First-principles data

## Zr2MoRh (P4/mmm)
vdW-DF3-opt1 results
remark: doubtful: it includes the strain energy of another functional's geometry
ΔHf: -0.46 eV atom⁻¹

## ZnIn4Sb4S (R3m)
AM05 results
ΔHf: -0.13 eV atom⁻¹

## Sn2GeSe2S (Cm)
r²SCAN results
remark: doubtful: it relaxed to a cell whose proportions differ from the given one's by over 8%
ΔHf: -0.33 eV atom⁻¹

## Ti3Al (trititanium aluminide) (Pmmn)
TM results
remark: doubtful: it includes the strain energy of another functional's geometry
ΔHf: -0.28 eV atom⁻¹
measured: Ti3Al (P63/mmc): formation enthalpy -100 kJ/mol

## ordered Cd0.8Zn0.2Te (Imm2)
vdW-DF3-opt2 results
remark: doubtful: it includes the strain energy of another functional's geometry
ΔHf: -0.37 eV atom⁻¹

## W2Nb2S4TeSe3 (Pm)
r2SCAN+rVV10 results
ΔHf: -0.87 eV atom⁻¹

## WRh2Al (P4/mmm)
HSE06 results
remark: doubtful: it includes the strain energy of another functional's geometry
ΔHf: -0.77 eV atom⁻¹

## PdMgSn (F-43m)
LDA results
ΔHf: -0.54 eV atom⁻¹

## Tl2PdO2 (Cmc21)
LDA results
remark: doubtful: it includes the strain energy of another functional's geometry
ΔHf: -0.67 eV atom⁻¹

## Ta2W3Mo2 (R-3m)
r²SCAN results
ΔHf: -0.13 eV atom⁻¹

## ScNbS4 (C2/m)
MS-PBEl results
remark: doubtful: it includes the strain energy of another functional's geometry
ΔHf: -1.15 eV atom⁻¹

## KNaCa2F2Br4 (Amm2)
LDA results
remark: doubtful: it includes the strain energy of another functional's geometry
ΔHf: -2.65 eV atom⁻¹

## Rb2MnI5Br (I4mm)
GGA-PBEsol results
ΔHf: -1.07 eV atom⁻¹

## V3Nb5 (P4/mmm)
PET-OMat-S (machine-learned potential) results
ΔHf: 0.06 eV atom⁻¹

## Sn2Pb2S3Se (Pmmm)
r²SCAN results
ΔHf: -0.53 eV atom⁻¹

## CuAl (P6/mmm)
GGA-PBEsol results
ΔHf: -0.15 eV atom⁻¹
measured: CuAl (C2/m): formation enthalpy -9.8 kcal/mol (298 K)

## TaHf2Mo3Al2 (C2)
N12 results
ΔHf: -0.20 eV atom⁻¹

## Ge4S2SeTe (Cm)
MACE-MPA-0 (machine-learned potential) results
ΔHf: -0.17 eV atom⁻¹

## NaTiFeBiO6 (R3)
r²SCAN results
ΔHf: -2.00 eV atom⁻¹

## MgCuZn2 (Cmmm)
MACE-MPA-0 (machine-learned potential) results
ΔHf: -0.07 eV atom⁻¹

## InAl3N3As (Pm)
SevenNet-0 (machine-learned potential) results
ΔHf: -0.65 eV atom⁻¹

## LiHfRhGe (F-43m)
RPA@r2SCAN results
ΔHf: -0.74 eV atom⁻¹

## AlPS4 (aluminum thiophosphate) (I-4)
GGA-PBEsol results
ΔHf: -0.58 eV atom⁻¹

## Mg3MoW2Rh6 (Cmmm)
SevenNet-l3i5 (machine-learned potential) results
remark: doubtful: it relaxed to a cell whose proportions differ from the given one's by over 8%
ΔHf: -0.35 eV atom⁻¹